{"compound": "SrGa2Ge4", "space_group": "Cmcm", "method": "r2SCAN", "formation energy per atom [eV atom⁻¹]": -0.30}
{"compound": "PdF4", "space_group": "I41/a", "method": "r2SCAN", "magnetic moment [μB/atom]": 0.00}
{"compound": "MoN", "space_group": "P21/c", "method": "r2SCAN", "formation energy per atom [eV atom⁻¹]": -0.52, "experiment": "MoN (phase not stated): formation enthalpy -17 kcal/mol"}
{"compound": "Mn2Hf3Ta2O13", "space_group": "No. 1", "method": "PBE", "largest atom-resolved magnetic moment [μB]": 4.14, "magnetisation μ0M [T]": 0.00, "energy change from FM to the most stable non-FM ordering [meV per magnetic atom]": -15}
{"compound": "Cs5AuP2", "space_group": "No. 166", "method": "HSE06", "computed electronic band gap [eV]": 1.30}
{"compound": "double perovskite NaBa2IO6", "method": "HSE06", "computed electronic band gap [eV]": 4.45}
{"compound": "thallium(I) bromide", "space_group": "No. 109", "method": "rev-vdW-DF2", "formation energy per atom [eV atom⁻¹]": -0.82, "experiment": "TlBr (Pm-3m): formation enthalpy -173.2 kJ/mol (298.15 K)"}
{"compound": "scandium oxyfluoride", "space_group": "No. 57", "method": "HSE06", "computed minimum direct energy gap [eV]": 6.35, "ρ [g/cm³]": 3.85, "energy above the lowest-energy combination of other phases [meV/atom]": 15}
{"compound": "TlInP2", "space_group": "P-421m", "method": "r²SCAN+rVV10", "V/N [A^3/atom]": 26.5}
{"compound": "AcRhPo", "space_group": "No. 216", "method": "r²SCAN+rVV10", "ρ [g/cm³]": 10.44, "cohesion energy [eV atom⁻¹]": 5.00, "DOS at the Fermi level [per eV per atom]": 0.015}
{"compound": "Sc2Ti2B5C", "space_group": "P-3m1", "method": "r2SCAN", "V/N [A^3/atom]": 10.4}
{"compound": "Na3AuO2", "space_group": "No. 72", "method": "HSE06+D3", "computed electronic band gap [eV]": 2.46}
{"compound": "SrCu2SiS4", "space_group": "No. 121", "method": "HSE06", "computed minimum direct energy gap [eV]": 2.42, "experiment": "SrCu2SiS4 (P31): smallest direct gap 3.4 eV (powder, diffuse reflectance)"}
{"compound": "PbAl2Te4", "space_group": "P4/nbm", "method": "r²SCAN+rVV10", "computed minimum direct energy gap [eV]": 1.62}
{"compound": "Sc2NpSe6", "space_group": "No. 63", "method": "r2SCAN", "computed electronic band gap [eV]": 0.00}
{"compound": "Ta5B12", "space_group": "No. 71", "system": "no spin", "method": "PBE", "V/N [A^3/atom]": 9.5}
{"compound": "LuCd2NbO6", "space_group": "No. 146", "method": "r²SCANh", "formation energy per atom [eV atom⁻¹]": -2.50}
{"compound": "TlNiSb2O8", "space_group": "Immm", "method": "r2SCAN", "V/N [A^3/atom]": 12.0}
{"compound": "CeSc2In", "space_group": "P4/mmm", "method": "PBE", "ρ [g/cm³]": 5.70, "energy above the lowest-energy combination of other phases [meV/atom]": 81, "cohesion energy [eV atom⁻¹]": 3.94, "DOS at the Fermi level [per eV per atom]": 2.10}
{"compound": "GdPd7B2", "space_group": "No. 225", "method": "r2SCAN", "remark": "the magnetic order is undecided", "largest atom-resolved magnetic moment [μB]": 7.03, "magnetisation μ0M [T]": 0.57, "magnitude of the spin polarization at the Fermi level [%]": 13, "energy change from FM to the most stable non-FM ordering [meV per magnetic atom]": 1}
{"compound": "sodium iron double tungstate", "space_group": "No. 13", "method": "r²SCAN+U", "computed electronic band gap [eV]": 2.73, "experiment": "band gap 2.3 eV (powder, optical)"}
{"compound": "TiO2", "space_group": "C2/m", "method": "an optimally tuned hybrid", "computed electronic band gap [eV]": 4.94, "experiment": "TiO2 (phase not stated): band gap 3.2 eV (bulk)"}
{"compound": "La3BiO4Cl4", "space_group": "No. 99", "method": "r²SCAN+D3", "formation energy per atom [eV atom⁻¹]": -3.04}
{"compound": "SbO2F", "space_group": "No. 62", "method": "r²SCAN+rVV10", "shear modulus [GPa]": 35, "Young's modulus [GPa]": 88}